First-principles data

DFT-LDA predicts that Mg3Ga (space group P-6m2) has a near-Fermi-level density of states (DOS, window half-width ≈ 0.2 eV) of 0.379 states/eV per atom.
HSE06+D3(BJ) predicts that a sheet of SnPtS3Se (space group Cm) (3 layers) has a computed direct band gap of 1.951 eV.
r²SCAN gives paramelaconite (Cu4O3) a near-Fermi-level density of states (DOS, window half-width ≈ 0.4 eV) of 0.170 states/eV per atom, a DOS spin polarization near EF of -8.81 % and a largest atomic spin magnetic moment of 0.627 μB. Measurements on Cu4O3 (I41/amd) find an ordered moment of 0.46 μB (for Cu, on Cu²⁺, the only magnetic site, by neutron diffraction, on a natural single crystal).
r2SCAN+D3(BJ) gives an atomically thin sheet of ZrSSe (space group Pmn21) (thickness of 5 layers) a cleavage energy of 0.34 J/m2.
GGA-PBEsol predicts that Na2Li2PbSb2 (0001) (space group R-3m) (8.4 Å thick) has a computed band gap of 0.65 eV.
DFT-LDA predicts that Sr substituting for K (site 1 of 2) in K2TlAsCl6 (space group R3) (1 in 6) (remark: doubtful: it includes the strain energy of another functional's geometry) has a substitution energy E_sub of -0.65 eV.
DFT-LDA gives a Li dopant on a Hf site (Li_Hf) in Co2HfSi2 (space group I4/mmm) (on 1 of 5 sublattice sites) a near-Fermi-level density of states (DOS, window half-width ≈ 0.4 eV) of 0.527 states/eV per atom.
HSE06+D3(BJ) gives Hf2SSe3 (space group P21/m) a computed band gap of 1.28 eV. In the lab, Hf2SSe3 (alloy, P-3m1) shows a band gap of 1.35 eV (300 K, optical absorption edge).
rVV10 gives an atomically thin sheet of CuZnBi (space group Cmcm) (thickness 1 layer) a formation energy per atom of 0.10 eV atom⁻¹.
r2SCAN+SOC predicts that Nb5S4 (101) (space group I4/m) (9.3 Å thick) has a computed band gap of 0.00 eV.
PET-MAD-S 1.6 (machine-learned potential) predicts that AgCu8 (space group R-3) has a V/N of 12.2 Å³/atom.
GGA-PBEsol gives an As dopant on a P site (As_P) in PuP (space group Fm-3m) (on 1 of 16 sublattice sites) a unit cell dimension a of 5.586 Å, an average bond length at the dopant site (6 nearest neighbors) of 2.833 Å and a relative change in mean atomic volume of 0.695 %.
PET-OMat-S (machine-learned potential) predicts that CrSbSe (001) (space group P213) (6.3 Å thick) has a γ_surf of 0.50 J/m2.
r²SCAN predicts that a neutral Si vacancy (V_Si) in Zr4C3Si (space group P63/mmc) (supercell size: 64 atoms) has a mean radial shift ⟨Δr⟩ of the defect's first neighbours (negative if inward) of -0.001 Å and a largest host-atom relaxation distance of 0.222 Å.
GGA-PBEsol gives the (101) surface of Mg4ZnIn5 (space group P4/mmm) (12.6 Å film) a WF of 3.81 eV.
HSE predicts that a neutral Ti vacancy (V_Ti) in Ti4Nb4Rh (space group I4/mmm) (27-site supercell, all Δμ = 0 relative to the elemental phases) (remark: doubtful: it includes the strain energy of another functional's geometry) has an energy of formation of 2.71 eV.
GGA-PBEsol predicts that Ru5Rh (100) (space group C2/m) (14.1 Å thick) has a γ_surf of 3.37 J/m2.
SevenNet-l3i5 (machine-learned potential) predicts that a Sn dopant on an In site (Sn_In) (site 4 of 4) in In7As5Sb2 (space group I-4m2) (on 1 of 14 sublattice sites) has a substitution energy E_sub of 0.63 eV.
r²SCAN gives a thin (110)-oriented layer of CsSnS3 (around 7 angstroms thick, outermost sulfur swapped out for tellurium) an electron affinity (EA) of 3.20 eV.
GGA-PBEsol predicts that RhAg3Zn4 (space group P4/mmm) has a lowest Γ-point phonon frequency excluding acoustic modes (imaginary reported as negative) of 64.38 cm-1.
HSE predicts that a neutral Zn-on-Al antisite defect (Zn_Al) (site 2 of 3) in Ba2Ag3ZnAl4 (space group P-4m2) (40-site supercell, all Δμ = 0 relative to the elemental phases) (remark: doubtful: it includes the strain energy of another functional's geometry) has an energy of formation of 0.14 eV.
PET-MAD-S 1.6 (machine-learned potential) predicts that a neutral In vacancy (site 2 of 7) in In7P2Sb5 (space group P1) (28-atom cell, from the pure elements) has an energy of formation of 2.93 eV.
HSE predicts that a Zn dopant on an As site (Zn_As) in Ba2Au2SnAs (space group P-6m2) (on 1 of 4 sublattice sites) has a near-Fermi-level density of states (DOS, window half-width ≈ 0.4 eV) of 0.355 states/eV per atom.
GGA-PBEsol gives CaSn2S5 (110) (space group P-1) (7.7 Å thick) an electron affinity (EA) of 5.46 eV.
GGA-PBEsol gives a Ni dopant on a Cu site (Ni_Cu) in chalcopyrite CuInSe2 (on 1 of 8 sublattice sites) (remark: doubtful: the moment doesn't fit the electron count, so bands are partly filled on this k-mesh) a total spin magnetic moment of the cell of 0.866 μB and a largest atomic spin magnetic moment of 0.554 μB.
BEEF-vdW predicts that the (110) surface of CoNiZnGe (space group F-43m) (4.0 Å film) (remark: doubtful: it includes the strain energy of another functional's geometry) has a γ_surf of 1.16 J/m2.
HSE predicts that a neutral Ba vacancy in BaB6 (space group Pm-3m) (56-atom cell, Ba-rich) (remark: doubtful: it includes the strain energy of another functional's geometry) has an energy of formation of 6.54 eV.
rVV10 gives Hf2TiSe4Te2 (space group C2/m) (remark: doubtful) a near-Fermi-level density of states (DOS, window half-width ≈ 0.4 eV) of 0.368 states/eV per atom.
GGA-PBEsol predicts that a Sb dopant on a Mg site (Sb_Mg) (4-fold site) in Mg2TiO4 (space group P4122) (on 1 of 8 sublattice sites) has a substitution energy E_sub of 5.49 eV.
r²SCAN gives a Sb dopant on a P site (Sb_P) (next to 2 Hf and 4 Zr) in HfZr3P4 (space group Pm-3m) (on 1 of 16 sublattice sites) a unit cell dimension a of 5.312 Å, an average bond length at the dopant site (6 nearest neighbors) of 2.833 Å and a relative change in mean atomic volume of 2.171 %.
HSE gives a Nb dopant on a Te site (Nb_Te) in TeO3 (space group P6322) (on 1 of 12 sublattice sites) a total spin magnetic moment of the cell of 1 μB and a largest atomic spin magnetic moment of 0.135 μB.
GGA-PBEsol predicts that a La dopant on a Pu site (La_Pu) in PuRu2Si2 (space group I4/mmm) (on 1 of 5 sublattice sites) has a substitution energy E_sub of -0.43 eV.